First-principles data

FeCoNi (P3m1), -3% [0001] uniaxial strain by DFT-PBE => DOS within ~0.2 eV of EF 1.221 states/eV per atom, mean Fermi speed 2.412 10⁵ m/s, spin polarisation in the vicinity of the Fermi level -70.10 %, highest spin moment of any atom 2.461 μB
SnSiO4 (C2/m), under biaxial strain of -2% in the (100) plane by DFT-PBEsol => me* 0.56 m0
CuSe (P4/nmm) by DFT (r2SCAN) (remark: doubtful: it includes the strain energy of another functional's geometry) => structural energy difference relative to the P63/mmc form 73.08 meV/atom
HfZrO4 (Pc), at 4.5 GPa by DFT (r2SCAN) (remark: doubtful) => hole conductivity effective mass (directional harmonic mean) 2.799 m0
ZrTa2WC4 (Cmmm), +1% biaxial strain in the (010) plane by PET-OMat-S (machine-learned potential) => ΔE vs. the undeformed cell 4.866 meV/atom, average in-plane normal stress (+ tensile, − compressive) 6.707 GPa
TaCrP8 (C2) by DFT-PBEsol => average of the 6 shortest interatomic distances from the Ta site 2.443 Å
Cr3BC2 (P6_3mc) by DFT-PBE => a-axis length 3.378 Å, lattice parameter c 11.55 Å
Ge3Si (P-4m2), +1.5% [100] uniaxial strain by Tersoff (force field) => lowest ω_opt(Γ) (< 0 if imaginary) 166.6 cm^-1
In3P2Sb (P3m1) by MACE-MPA-0 (machine-learned potential) (remark: without LO-TO splitting) => highest Γ-point phonon frequency 312 cm^-1 [expt.: In3P2Sb (alloy, F-43m): highest zone-centre phonon 295 cm⁻¹ (film, room-temperature Raman scattering)]
Ba2ZrPbO6 (P4/mmm) by DFT (LDA) => calculated band-gap energy 1.7 eV
Ni9Pt2Pd (P4/mmm) by EAM (force field) => bulk modulus K 197 GPa
InBSF4 (F-43m), at the lattice parameters of InBSeF4 by DFT-PBE => calculated band-gap energy 0.0 eV
KWO3 (Pm-3m) by DFT (r2SCAN) => formation energy -2.3 eV per atom
TiSe2, atomically thin sheet by DFT (LDA) (remark: without LO-TO splitting) => highest Γ-point phonon frequency 314 cm^-1
Cu3TeS3Cl (R3m) by DFT-PBE (remark: without LO-TO splitting) => highest Γ-point phonon frequency 332 cm^-1 [expt.: highest zone-centre phonon 359 cm⁻¹ (powder, Raman)]
In3V3N8 (P-6), under biaxial strain of -2.4% in the (0001) plane by DFT-PBE => volume 15 Å³/atom